Relaxed structures from a DFT study of interstitial Ar in CeO2 (Fm-3m)

They can include metastable forms and reference structures, such as a clean host or a free molecule. Learned potentials proposed many of the starting structures, and made any amorphous part.

A periodic cell (ArCe20O40), relaxed in HSE06:
61
Lattice="-2.7188 5.4377 8.1565 8.1565 5.4377 2.7188 -8.1565 5.4377 -2.7188" pbc="T T T"
O -6.822 6.813 -1.407
O -4.098 6.792 -1.357
O -4.091 4.053 -1.322
Ce -2.72 2.719 -0.003
Ce -5.437 5.449 0.019
Ce -2.718 8.157 -0.003
O -1.347 4.051 1.317
O 1.335 4.063 1.312
O -6.701 6.71 1.263
O -4.074 4.082 1.376
O 4.057 4.081 1.362
O -4.038 6.822 1.369
O -1.339 6.792 1.351
O 1.384 6.813 1.401
O 4.066 6.82 1.398
O -4.038 9.49 1.369
O -1.339 9.519 1.352
O 1.386 9.499 1.401
Ce 0.005 2.718 2.585
Ce -2.697 5.425 2.715
Ce 2.72 5.426 2.738
Ar -8.157 8.155 2.716
Ce -5.308 8.154 2.72
Ce -0.002 8.156 2.711
Ce -2.698 10.885 2.714
O -1.451 4.163 3.979
O 1.456 4.164 3.983
O 6.81 6.821 4.035
O -4.035 9.497 4.05
O -1.453 12.149 3.978
O -4.032 6.812 4.051
O -1.327 6.822 4.086
O 1.35 6.821 4.107
O 4.084 6.793 4.096
O -1.327 9.492 4.086
O 1.349 9.489 4.108
O -4.122 12.249 4.1
O -9.613 9.598 4.17
O -6.706 9.604 4.17
Ce 0.001 5.562 5.434
Ce -2.723 8.156 5.437
Ce 2.724 8.155 5.433
Ce 0.002 10.751 5.435
Ce -5.459 10.864 5.436
Ce -2.852 13.594 5.431
O -4.083 6.793 6.774
O -1.35 6.819 6.761
O 1.327 6.823 6.784
O -4.084 9.519 6.773
O -1.349 9.489 6.761
O 1.326 9.491 6.784
O 4.033 9.499 6.819
O -4.117 12.26 6.782
O -1.455 12.145 6.887
O 1.455 12.151 6.891
Ce -2.721 10.884 8.132
Ce 0.002 8.155 8.158
Ce 2.696 10.886 8.154
Ce -0.002 13.592 8.285
O 4.037 9.492 9.501
Ce 5.438 10.862 10.852

A periodic cell (ArCe20O40, charge -1, net moment 1 μB), relaxed in HSE06:
61
Lattice="-2.7188 5.4377 8.1565 8.1565 5.4377 2.7188 -8.1565 5.4377 -2.7188" pbc="T T T"
O -6.755 6.751 -1.451
O -4.083 4.055 -1.314
Ce -2.712 2.72 0.002
Ce -5.432 5.445 0.016
Ce -2.704 8.156 -0.008
O -1.409 4.113 1.273
O 1.392 4.111 1.263
O -6.639 6.663 1.332
O -1.324 6.808 1.345
O -1.326 9.511 1.346
O -4.101 4.076 1.384
O 4.083 4.08 1.362
O -4.011 6.827 1.358
O 1.39 6.818 1.41
O 4.073 6.818 1.408
O -4.014 9.486 1.359
O 1.389 9.486 1.411
Ce 0.005 2.718 2.612
Ce -2.701 5.428 2.704
Ce 2.725 5.428 2.736
Ar -8.156 8.155 2.697
Ce -5.304 8.155 2.711
Ce -0.001 8.156 2.709
Ce -2.7 10.884 2.704
O -1.514 4.212 4.046
O 1.511 4.202 4.043
O -4.043 6.812 4.038
O 6.757 6.772 3.987
O -4.042 9.501 4.039
O -1.508 12.107 4.038
O -1.332 6.833 4.074
O 1.333 6.828 4.11
O 4.06 6.795 4.103
O -1.333 9.484 4.073
O 1.33 9.477 4.111
O -4.148 12.252 4.097
O -9.596 9.592 4.19
O -6.714 9.593 4.191
Ce -0.01 5.564 5.438
Ce -2.723 8.156 5.426
Ce 2.709 8.156 5.431
Ce -0.009 10.746 5.438
Ce -5.461 10.862 5.436
Ce -2.856 13.595 5.424
O -4.079 6.797 6.748
O -1.357 6.823 6.743
O -4.079 9.516 6.749
O -1.357 9.487 6.741
O 1.315 6.818 6.786
O 1.314 9.495 6.787
O 4.005 9.496 6.816
O -6.787 12.233 6.798
O -4.102 12.257 6.775
O -1.44 12.154 6.906
O 1.441 12.158 6.914
Ce -2.714 5.43 8.135
Ce -2.715 10.882 8.134
Ce 0.001 8.154 8.166
Ce 2.696 10.888 8.156
Ce -0.005 13.592 8.286
O 4.053 9.493 9.494

A periodic cell (ArCe20O40, charge +2, net moment 2 μB), relaxed in DD-RSH-CAM:
61
Lattice="-2.7188 5.4377 8.1565 8.1565 5.4377 2.7188 -8.1565 5.4377 -2.7188" pbc="T T T"
O -6.902 6.76 -1.29
O -4.238 6.755 -1.268
Ce -2.708 2.805 -0.016
Ce -2.796 8.156 -0.011
Ce -0.035 10.865 0.041
Ce -5.496 5.395 0.066
O -4.099 4.032 1.335
O 3.988 4.073 1.342
O -1.406 4.151 1.348
O 1.356 6.775 1.28
O -6.942 6.86 1.349
O -4.119 9.503 1.326
O -1.412 9.53 1.332
O 1.282 4.025 1.36
O -4.162 6.784 1.418
O -1.405 6.859 1.391
O 1.316 9.505 1.364
Ce 2.682 5.391 2.631
Ce -2.764 10.838 2.614
Ce -0.112 2.824 2.707
Ce -2.763 5.527 2.743
Ce -5.504 8.204 2.731
Ce -0.014 8.169 2.696
O 1.381 6.803 3.994
O 4.06 6.761 3.991
O -1.405 9.645 4.016
O -4.084 12.252 3.956
O -1.504 12.378 4.004
O 1.305 4.12 4.069
O -1.402 4.168 4.085
O 6.743 6.833 4.053
O -4.077 6.933 4.145
O -1.353 6.894 4.122
O 1.346 9.51 4.086
O -9.576 9.575 4.062
O -6.844 9.567 4.078
O -4.126 9.587 4.061
Ce 2.818 8.009 5.195
Ce -0.278 11.179 5.232
Ce -0.062 5.453 5.415
Ce -2.687 8.292 5.44
Ce -5.487 10.878 5.447
Ce -2.84 13.748 5.435
O 1.232 6.834 6.715
O -1.428 12.356 6.69
O -4.043 6.907 6.824
O -6.831 9.535 6.785
O -4.128 9.584 6.774
O -1.417 9.611 6.763
Ar 1.251 9.628 6.754
O 4.084 9.701 6.78
O 1.33 12.3 6.787
O -1.41 6.834 6.889
O -4.09 12.268 6.872
O 2.648 7.777 7.786
Ce -2.769 10.946 8.122
Ce -0.014 13.631 8.13
Ce 2.889 11.149 8.296
Ce -0.222 7.977 8.367
O 4.035 9.625 9.532
O 1.403 12.283 9.496

A periodic cell (ArCe20O40, charge +1, net moment 1 μB), relaxed in DD-RSH-CAM with forces of up to 0.12 eV/Å left:
61
Lattice="-2.7188 5.4377 8.1565 8.1565 5.4377 2.7188 -8.1565 5.4377 -2.7188" pbc="T T T"
O -6.821 6.837 -1.425
O -4.095 6.776 -1.352
O -4.101 4.04 -1.314
Ce -2.725 2.72 -0.003
Ce -5.434 5.472 0.042
Ce -2.698 8.134 -0.002
O -6.706 6.704 1.237
O -1.366 4.038 1.332
O 1.335 4.093 1.296
O -4.016 9.525 1.34
O -1.331 9.503 1.345
O -4.088 4.109 1.395
O 4.08 4.061 1.365
O -1.331 6.764 1.35
O -4.019 6.86 1.377
O 1.389 6.85 1.411
O 1.377 9.533 1.44
Ce 0.012 2.727 2.585
Ce -5.243 8.226 2.65
Ce -2.695 5.403 2.733
Ce 2.716 5.436 2.717
Ce -0.029 8.132 2.72
Ce -2.693 10.904 2.697
Ar -8.098 8.114 2.768
O -1.407 4.133 4.014
O 1.49 4.137 3.968
O -4.032 9.484 4.024
O -1.448 12.141 4.003
O -4.116 6.772 4.079
O -1.372 6.809 4.079
O 1.331 6.797 4.113
O 4.067 6.816 4.06
O 6.799 6.818 4.056
O -1.353 9.478 4.07
O 1.318 9.46 4.124
O -4.116 12.228 4.084
O -9.616 9.552 4.215
O -6.73 9.701 4.153
Ce 0.008 5.561 5.449
Ce -2.754 8.119 5.435
Ce 2.717 8.168 5.435
Ce -0.065 10.684 5.384
Ce -10.86 10.872 5.435
Ce -5.469 10.877 5.428
Ce -2.812 13.544 5.425
O -1.356 9.443 6.734
O -4.072 6.767 6.798
O -1.343 6.787 6.754
O 1.331 6.903 6.787
O -4.092 9.512 6.765
O 4.061 9.47 6.842
O 1.345 9.596 6.807
O -4.109 12.267 6.78
O 1.42 12.305 6.82
O -1.46 12.107 6.875
Ce -2.725 10.875 8.12
Ce 0.003 8.164 8.154
Ce 2.769 10.786 8.238
Ce -0.053 13.668 8.349
O 4.038 9.502 9.49
O 1.375 12.235 9.47

A periodic cell (ArCe20O40), relaxed in DD-RSH-CAM:
61
Lattice="-2.7188 5.4377 8.1565 8.1565 5.4377 2.7188 -8.1565 5.4377 -2.7188" pbc="T T T"
O -6.828 6.813 -1.413
O -4.099 6.789 -1.361
O -4.084 4.048 -1.326
Ce -2.719 2.719 -0.003
Ce -5.44 5.453 0.022
Ce -2.718 8.156 -0.002
O -1.354 4.046 1.321
O 1.329 4.063 1.306
O -6.704 6.709 1.259
O -4.077 4.086 1.377
O 4.056 4.084 1.359
O -4.042 6.827 1.362
O -1.338 6.788 1.355
O 1.39 6.813 1.407
O 4.073 6.824 1.394
O -4.041 9.486 1.362
O -1.338 9.523 1.356
O 1.392 9.499 1.407
Ce -0.002 2.718 2.578
Ce -2.694 5.421 2.718
Ce 2.718 5.421 2.741
Ar -8.157 8.155 2.716
Ce -5.301 8.154 2.713
Ce 0 8.156 2.714
Ce -2.695 10.889 2.718
O -1.455 4.164 3.982
O 1.453 4.164 3.979
O -4.027 6.811 4.044
O 6.803 6.825 4.039
O -4.029 9.497 4.044
O -1.457 12.148 3.981
O -1.323 6.824 4.086
O 1.349 6.822 4.111
O 4.08 6.789 4.097
O -1.323 9.491 4.087
O 1.349 9.487 4.111
O -4.128 12.249 4.106
O -9.61 9.598 4.175
O -6.701 9.605 4.167
Ce 0.001 5.566 5.434
Ce -2.721 8.156 5.434
Ce 2.721 8.156 5.435
Ce 0.001 10.747 5.435
Ce -5.462 10.86 5.433
Ce -2.859 13.594 5.438
O -4.08 6.789 6.773
O -1.349 6.82 6.758
O 1.323 6.825 6.784
O -4.08 9.523 6.772
O -1.348 9.487 6.758
O 1.323 9.491 6.783
O 4.028 9.499 6.825
O -4.114 12.264 6.789
O -1.451 12.144 6.891
O 1.459 12.151 6.888
Ce -2.718 10.888 8.129
Ce -0.001 8.156 8.155
Ce 2.693 10.89 8.151
Ce 0.004 13.592 8.292
O 4.041 9.488 9.508
Ce 5.441 10.858 10.849

A periodic cell (ArCe20O40, charge -1, net moment 1 μB), relaxed in DD-RSH-CAM with forces of up to 0.20 eV/Å left:
61
Lattice="-2.7188 5.4377 8.1565 8.1565 5.4377 2.7188 -8.1565 5.4377 -2.7188" pbc="T T T"
O -6.757 6.752 -1.461
O -4.081 4.052 -1.317
Ce -2.718 2.718 0
Ce -5.431 5.452 0.019
Ce -2.705 8.155 -0.003
O -1.421 4.106 1.271
O 1.4 4.122 1.258
O -6.637 6.664 1.33
O -1.319 6.798 1.348
O -1.319 9.513 1.349
O -4.108 4.08 1.386
O -4.009 6.829 1.354
O 1.397 6.822 1.419
O 4.076 6.82 1.402
O -4.008 9.483 1.353
O 1.397 9.49 1.419
Ce 0 2.718 2.611
Ce -2.699 5.421 2.706
Ce 2.726 5.422 2.738
Ar -8.155 8.156 2.69
Ce -5.298 8.156 2.701
Ce 0 8.155 2.712
Ce -2.7 10.891 2.706
O 1.52 4.209 4.049
O -4.036 6.809 4.032
O 6.736 6.767 3.99
O -4.037 9.501 4.032
O -1.521 4.211 4.051
O -1.331 6.832 4.074
O 1.328 6.832 4.113
O 4.048 6.794 4.105
O -1.331 9.48 4.074
O 1.327 9.479 4.113
O -1.522 12.101 4.052
O -4.16 12.254 4.105
O -9.589 9.59 4.198
O -6.71 9.591 4.188
Ce -0.01 5.565 5.439
Ce -2.728 8.155 5.426
Ce 2.708 8.156 5.434
Ce -0.012 10.746 5.441
Ce -5.465 10.855 5.432
Ce -2.858 13.594 5.427
O -4.079 6.792 6.749
O -1.358 6.825 6.734
O -4.079 9.52 6.749
O -1.359 9.484 6.734
O 1.309 6.819 6.784
O 1.31 9.495 6.784
O 3.997 9.495 6.825
O -6.786 12.231 6.793
O -4.098 12.262 6.783
O -1.431 12.155 6.915
O 1.448 12.161 6.908
Ce -2.708 5.427 8.13
Ce -2.708 10.885 8.13
Ce -0.002 8.156 8.16
Ce 2.692 10.894 8.152
Ce 0.005 13.593 8.283
O 1.37 9.517 9.513
O 4.058 9.488 9.502

A periodic cell (ArCe20O40, charge +1, net moment 1 μB), relaxed in HSE06:
61
Lattice="-2.7188 5.4377 8.1565 8.1565 5.4377 2.7188 -8.1565 5.4377 -2.7188" pbc="T T T"
O -6.817 6.839 -1.416
O -4.094 6.784 -1.35
O -4.108 4.046 -1.308
Ce -2.722 2.718 -0.004
Ce -5.435 5.468 0.035
Ce -2.7 8.137 -0.002
O -6.703 6.699 1.244
O -1.356 4.041 1.33
O 1.346 4.092 1.3
O -4.017 9.528 1.344
O -1.333 9.498 1.344
O -4.081 4.106 1.397
O 4.083 4.065 1.363
O -1.336 6.766 1.35
O 1.379 6.848 1.404
O -4.019 6.853 1.382
O 1.371 9.533 1.431
Ce 0.018 2.722 2.59
Ce -2.697 5.409 2.729
Ce 2.718 5.441 2.717
Ce -0.027 8.135 2.716
Ce -5.253 8.222 2.657
Ce -2.696 10.899 2.696
Ar -8.095 8.111 2.77
O -1.404 4.132 4.016
O 1.489 4.136 3.969
O 6.806 6.811 4.047
O -4.039 9.485 4.029
O -1.443 12.143 3.994
O -4.116 6.775 4.078
O -1.376 6.809 4.081
O 1.33 6.796 4.109
O 4.073 6.821 4.059
O -1.354 9.48 4.07
O 1.322 9.46 4.121
O -4.111 12.231 4.078
O -9.619 9.55 4.207
O -6.735 9.704 4.16
Ce 0.006 5.559 5.448
Ce -2.753 8.125 5.44
Ce 2.719 8.165 5.432
Ce -0.057 10.691 5.389
Ce -10.866 10.87 5.435
Ce -5.465 10.883 5.431
Ce -2.81 13.55 5.425
O -1.355 9.442 6.738
O -4.081 6.766 6.791
O -1.348 6.785 6.759
O 1.334 6.903 6.786
O -4.095 9.505 6.769
O 4.062 9.474 6.84
O 1.346 9.597 6.805
O -4.11 12.258 6.774
O 1.433 12.311 6.832
O -1.458 12.102 6.87
Ce -2.727 10.868 8.123
Ce 0.004 8.162 8.156
Ce 2.76 10.797 8.227
Ce -0.057 13.661 8.34
O 4.039 9.497 9.494
O 1.362 12.234 9.478

A periodic cell (ArCe20O40, charge +1, net moment 1 μB), relaxed in DD-RSH-CAM with forces of up to 0.15 eV/Å left:
61
Lattice="-2.7188 5.4377 8.1565 8.1565 5.4377 2.7188 -8.1565 5.4377 -2.7188" pbc="T T T"
O -6.815 6.776 -1.443
O -4.079 4.055 -1.345
O -4.105 6.804 -1.35
Ce -2.715 2.719 -0.001
Ce -5.452 5.439 0.001
Ce -2.735 8.179 -0.008
O -6.7 6.754 1.223
O 1.328 4.029 1.297
O -1.361 6.81 1.346
O -1.339 9.534 1.347
O -4.09 4.107 1.353
O -1.374 4.076 1.401
O 4.05 4.107 1.362
O -4.035 6.814 1.378
O 1.385 6.784 1.418
O 4.087 6.835 1.38
O -4.042 9.482 1.367
O 1.386 9.477 1.425
Ce 0.058 2.644 2.515
Ce -2.777 5.525 2.626
Ce 2.725 5.433 2.748
Ce -0.004 8.147 2.716
Ar -8.217 8.199 2.662
Ce -5.34 8.205 2.723
Ce -2.687 10.875 2.723
O 1.469 4.196 3.996
O -4.061 6.839 4.03
O 6.817 6.835 4.026
O -1.427 12.053 3.994
O -1.408 4.017 4.06
O -1.348 6.718 4.062
O 4.091 6.799 4.101
O 1.354 6.862 4.135
O -1.334 9.41 4.08
O -4.039 9.52 4.067
O 1.341 9.518 4.118
O -6.709 9.61 4.143
O -4.124 12.262 4.127
O -9.61 9.601 4.202
Ce -2.717 8.143 5.436
Ce 2.753 8.187 5.434
Ce -0.009 10.747 5.42
Ce -5.465 10.844 5.45
Ce 0.066 5.628 5.488
Ce -2.917 13.524 5.504
O -1.318 6.847 6.744
O -4.07 6.767 6.757
O 1.352 6.838 6.802
O -4.067 9.499 6.81
O -1.329 9.511 6.753
O 1.372 9.504 6.792
O 4.113 9.536 6.792
O -4.137 12.226 6.808
O -1.482 12.173 6.901
O 1.407 12.182 6.854
Ce -2.713 10.876 8.15
Ce 2.692 10.911 8.135
Ce 0.025 8.179 8.153
Ce -0.012 13.589 8.285
O 4.019 9.458 9.492
Ce 5.435 10.839 10.831
